Computed values

tetragonal Pb2SSe (110) (P4mm) (film thickness 12.3 Å) was studied in HSE06, where its computed smallest direct gap equals 1.653 eV. When bulk PbS0.5Se0.5 (alloy, Fm-3m) is measured, the band gap is 0.33 eV (300 K).